As measured, VLaO3 (Pnma) has a = 5.558, b = 7.834, c = 5.549 Å (diffraction, on the paper's own axes). With DFT-PBE, we obtain for orthorhombic VLaO3 (ferromagnetically ordered) a lattice constant a of 5.591 Å, a unit-cell edge length b of 7.888 Å, a lattice parameter c of 5.546 Å, a density of 6.458 g/cm^3 and an average nearest-neighbor distance of 2.092 Å.
Calculations on Cd4MgO5 (Cm) (under 2.5 GPa) with DFT-PBEsol yield a lattice constant a of 11.54 Å, a unit-cell edge length b of 3.450 Å, a lattice parameter c of 8.544 Å, a density of 6.207 g/cm^3, an average nearest-neighbor distance of 2.084 Å and a minimum first-shell coordination distance d_min of Mg of 1.955 Å.
Calculations on MnAsO2F2 (C2/c) with PBE+U yield a lattice constant a of 11.56 Å, a unit-cell edge length b of 5.156 Å, a lattice parameter c of 5.493 Å and a lattice parameter β (conventional cell) of 104.5 deg.
With PBE+D3(BJ), we obtain for WMoSSe3 (Pmn21) (+0.5% biaxial strain in the (010) plane) a lattice constant a of 3.261 Å, a unit-cell edge length b of 12.60 Å, a lattice parameter c of 5.643 Å, a density of 7.862 g/cm^3, an average nearest-neighbor distance of 2.491 Å and a minimum first-shell coordination distance d_min of W of 2.528 Å.
In experiments on InAs (sphalerite, F-43m), the density is 5.66 g/cm³. Calculations on InAs (P4/mmm) with DFT-PBEsol yield a lattice constant a of 2.855 Å, a lattice parameter c of 5.679 Å, a density of 6.807 g/cm^3, an average nearest-neighbor distance of 2.839 Å and a shortest distance between indium and a neighbouring atom of 2.839 Å.
In experiments on Sb (Pm-3m), a = 3.16 Å (diffraction). In experiments on Sb (R-3m), the density is 6.69 g/cm³ (300 K). With DFT-r2SCAN, we obtain for Sb (Pm-3m) a lattice constant a of 3.087 Å, a density of 6.873 g/cm^3, an average nearest-neighbor distance of 3.087 Å and a shortest distance between antimony and a neighbouring atom of 3.087 Å.
When InP (P63mc) is measured, a = 4.142, c = 6.801 Å (nanostructure, X-ray diffraction). When unstrained InP (F-43m) is measured, the density is 4.787 g/cm³ (300 K). With DFT-PBEsol, we obtain for wurtzite InP (uniaxially strained by -1.6% along [1-100]) a lattice constant a of 4.107 Å, a lattice parameter c of 6.827 Å, a density of 4.803 g/cm^3, an average nearest-neighbor distance of 2.531 Å, a minimum first-shell coordination distance d_min of P of 2.531 Å and a distance from P to its farthest first-shell neighbor of 2.549 Å.
Calculations on TaNBr (Cmmm) (under 8 GPa) with DFT-PBE yield a lattice constant a of 6.682 Å, a unit-cell edge length b of 9.471 Å, a lattice parameter c of 3.138 Å, a density of 9.193 g/cm^3, an average nearest-neighbor distance of 2.215 Å and a minimum first-shell coordination distance d_min of Ta of 1.999 Å.
Experimentally, TiCaO3 (E2_1 (perovskite type), Pm-3m) at ambient pressure has a = 3.81 Å. Experimentally, TiCaO3 (orthorhombic phase II, Pnma) at ambient pressure has a density of 4.1 g/cm³ (298 K). With DFT-r2SCAN, we obtain for cubic TiCaO3 (Pm-3m) (under 8 GPa) a lattice constant a of 3.810 Å, a density of 4.082 g/cm^3, an average nearest-neighbor distance of 2.063 Å, a minimum first-shell coordination distance d_min of Ti of 1.905 Å, a distance from Ti to its farthest first-shell neighbor of 1.905 Å and a ΔV/V0 of -3.733 %.
Calculations on Cu4NbTi (Amm2) (biaxially strained by +0.5% in the (001) plane) with DFT-r2SCAN yield a lattice constant a of 4.391 Å, a unit-cell edge length b of 8.203 Å, a lattice parameter c of 4.511 Å, a density of 8.074 g/cm^3, an average nearest-neighbor distance of 2.571 Å and a minimum first-shell coordination distance d_min of Cu of 2.547 Å.
Calculations on Ga2PSb (P3m1) with DFT-r2SCAN yield a lattice constant a of 4.081 Å, a lattice parameter c of 6.764 Å, a density of 4.974 g/cm^3 and an average nearest-neighbor distance of 2.442 Å.
With DFT-PBE, we obtain for Hf3Fe2Ge3 (Cmcm) a lattice constant a of 3.900 Å, a unit-cell edge length b of 10.13 Å and a lattice parameter c of 13.12 Å.
Calculations on Si8Ge3C3Sn2 (P3m1) with DFT-PBE yield a lattice constant a of 3.722 Å, a lattice parameter c of 25.13 Å, a density of 3.945 g/cm^3, an average nearest-neighbor distance of 2.201 Å, a minimum first-shell coordination distance d_min of C of 1.888 Å and a distance from C to its farthest first-shell neighbor of 2.226 Å.
With DFT-PBE, we obtain for Ru6MoW (P-6m2) a lattice constant a of 5.499 Å, a lattice parameter c of 4.361 Å, a density of 12.89 g/cm^3, an average nearest-neighbor distance of 2.697 Å, a minimum first-shell coordination distance d_min of Ru of 2.696 Å and a distance from Ru to its farthest first-shell neighbor of 2.757 Å.
With DFT-PBE, we obtain for InMnY4 (F-43m) a lattice constant a of 13.71 Å.
With PBE+D3(BJ), we obtain for WS3 (P4/nmm) (under 1.5 GPa) a lattice constant a of 6.280 Å, a lattice parameter c of 5.451 Å, a density of 4.326 g/cm^3, an average nearest-neighbor distance of 2.210 Å, a minimum first-shell coordination distance d_min of W of 2.121 Å and a distance from W to its farthest first-shell neighbor of 2.299 Å.
Calculations on WCu2S2Se2 (Fmm2) (uniaxially strained by +1.6% along [010]) with PBE+D3(BJ) yield a lattice constant a of 7.575 Å, a unit-cell edge length b of 7.940 Å, a lattice parameter c of 10.14 Å, a density of 5.803 g/cm^3, an average nearest-neighbor distance of 2.297 Å and a minimum first-shell coordination distance d_min of Se of 2.373 Å.
When TiN (Fm-3m) is measured, a = 4.23 Å and the density is 5.4 g/cm³ (face-centred cubic, 298 K). With DFT-PBEsol, we obtain for rock-salt TiN (Fm-3m) a lattice constant a of 4.204 Å, a density of 5.530 g/cm^3 and an average nearest-neighbor distance of 2.102 Å.
Calculations on Ni3PtCo2Fe2 (Pmm2) (uniaxially strained by -0.8% along [100]) with DFT-PBE yield a lattice constant a of 3.601 Å, a unit-cell edge length b of 3.644 Å, a lattice parameter c of 7.201 Å, a density of 10.56 g/cm^3, an average nearest-neighbor distance of 2.509 Å and a minimum first-shell coordination distance d_min of Pt of 2.561 Å.
Calculations on K2ClBr (R-3m) (biaxially strained by +0.8% in the (0001) plane) with DFT-PBE yield a lattice constant a of 4.656 Å, a lattice parameter c of 22.51 Å, a density of 2.281 g/cm^3, an average nearest-neighbor distance of 3.254 Å, a minimum first-shell coordination distance d_min of Br of 3.329 Å and a distance from Br to its farthest first-shell neighbor of 3.329 Å.
With PBE+U, we obtain for PtZnGd2O6 (P2_1/c) a lattice constant a of 5.428 Å, a unit-cell edge length b of 5.816 Å, a lattice parameter c of 9.464 Å and a lattice parameter β (conventional cell) of 124.7 deg.
Calculations on Ir2PtNiSi4 (Pm) (+2.4% uniaxial strain along [100]) with DFT-PBE yield a lattice constant a of 5.549 Å, a unit-cell edge length b of 3.439 Å, a lattice parameter c of 6.014 Å, a density of 10.86 g/cm^3, an average nearest-neighbor distance of 2.395 Å and a minimum first-shell coordination distance d_min of Si of 2.367 Å.
Calculations on In3As2Sb (Cm) with DFT-r2SCAN yield a lattice constant a of 22.99 Å, a unit-cell edge length b of 4.429 Å, a lattice parameter c of 7.669 Å, a density of 5.559 g/cm^3, an average nearest-neighbor distance of 2.675 Å and a lattice parameter β (conventional cell) of 109.5 deg.
In experiments on K3GdP2O8 (P21/m), a = 7.415, b = 5.621, c = 9.445 Å (single crystal, 293 K, single-crystal X-ray diffraction, on the paper's own axes). With PBE+U, we obtain for K3GdP2O8 (P21/m) a lattice constant a of 7.547 Å, a unit-cell edge length b of 5.727 Å, a lattice parameter c of 9.541 Å and a lattice parameter β (conventional cell) of 91.10 deg.
Calculations on Ba3VO5 (I4/mcm) with PBE+U yield a lattice constant a of 7.378 Å and a lattice parameter c of 11.84 Å.
With DFT-PBEsol, we obtain for VTi2Zr2N5 (R3m) a lattice constant a of 3.065 Å, a lattice parameter c of 37.34 Å, a density of 6.543 g/cm^3, an average nearest-neighbor distance of 2.146 Å, a minimum first-shell coordination distance d_min of Ti of 2.112 Å and a distance from Ti to its farthest first-shell neighbor of 2.146 Å.
Experiment gives Nb5Si3 (I4/mcm) a = 10.01, c = 5.07 Å (β, tetragonal) and a density of 7.2 g/cm³ (α). Calculations on Nb5Si3 (I4/mcm) with DFT-PBEsol yield a lattice constant a of 6.545 Å, a lattice parameter c of 11.80 Å, a density of 7.209 g/cm^3, an average nearest-neighbor distance of 2.553 Å, a minimum first-shell coordination distance d_min of Nb of 2.569 Å and a distance from Nb to its farthest first-shell neighbor of 3.220 Å.
Calculations on CoIrSi2 (P2_1) (uniaxially strained by +1% along [100]) with DFT-PBEsol yield a lattice constant a of 4.607 Å, a unit-cell edge length b of 4.581 Å, a lattice parameter c of 4.558 Å, a density of 10.61 g/cm^3, an average nearest-neighbor distance of 2.361 Å and a minimum first-shell coordination distance d_min of Co of 2.326 Å.
With DFT-PBE, we obtain for ScNbN2O (Cmmm) a lattice constant a of 5.509 Å, a unit-cell edge length b of 10.64 Å, a lattice parameter c of 5.634 Å, a density of 3.659 g/cm^3, an average nearest-neighbor distance of 1.957 Å and a minimum first-shell coordination distance d_min of Sc of 1.873 Å.
With DFT-r2SCAN, we obtain for Cu6Pt (R-3m) (under 10 GPa) a lattice constant a of 2.576 Å, a lattice parameter c of 42.68 Å, a density of 11.71 g/cm^3, an average nearest-neighbor distance of 2.482 Å, a minimum first-shell coordination distance d_min of Cu of 2.464 Å and a distance from Cu to its farthest first-shell neighbor of 2.643 Å.
Calculations on Ru3TiO8 (Immm) (biaxially strained by -0.8% in the (001) plane) with DFT-r2SCAN yield a lattice constant a of 5.960 Å, a unit-cell edge length b of 6.413 Å, a lattice parameter c of 6.518 Å, a density of 6.386 g/cm^3, an average nearest-neighbor distance of 1.935 Å and a minimum first-shell coordination distance d_min of O of 1.882 Å.
Measurements on unstrained Pt5Ba (CaCu5 type, P6/mmm) find a = 5.505, c = 4.337 Å (X-ray powder diffraction) and a density of 16.21 g/cm³ (X-ray density, X-ray powder diffraction). With DFT-r2SCAN, we obtain for Pt5Ba (P6/mmm) (biaxially strained by +1.5% in the (0001) plane) a lattice constant a of 5.667 Å, a lattice parameter c of 4.261 Å, a density of 15.59 g/cm^3, an average nearest-neighbor distance of 2.784 Å, a minimum first-shell coordination distance d_min of Pt of 2.686 Å and a distance from Pt to its farthest first-shell neighbor of 2.834 Å.